compound  symmetry  system  functional  remark  result  experimental value
AlBN₂  Cm, no. 8  -0.5% (001) biaxial strain  HSE06@PBE  -  calculated energy gap 3.6 eV  -
ordered In₀.₂₅Ga₀.₂₅Al₀.₅N  Pm, no. 6  -  PBEsol  -  energy per atom referenced to the Pmm2 atomic arrangement 1.353 meV per atom  -
AgCu₄Rh  R3̄m, no. 166  -  r2SCAN  doubtful  electronic DOS in a window of about ±0.2 eV centered on the Fermi energy 0.623 states/eV per atom  -
GaAs  P63/mmc  at 4 GPa  PBE  -  average volume per atom 19 A^3/atom  GaAs (F-43m) at ambient pressure: volume = 22.59 Å³/atom (diffraction)
O₄TiV  -  two-dimensional structure, +0.8% in-plane biaxial strain  PBE  -  magnetic moment 0.2 Bohr magnetons per atom  -
stishovite (SiO2)  P42/mnm  -  PBE  -  energy difference ΔE with respect to the C2 phase 155.2 meV per atom  -
ordered Si₂.₅Ge₀.₅N₄  Pm, no. 6  -0.75% (001) biaxial strain  GFN1-xTB (tight binding)  -  conduction-band effective mass 0.85 mₑ  -
AgO₃Ta  Pm3̄m, no. 221  -3% (001) biaxial strain, out-of-plane dimension fixed  PBEsol  -  strain-induced change in total energy 44.49 meV per atom; average in-plane normal stress (+ tensile, − compressive) -20.37 GPa  -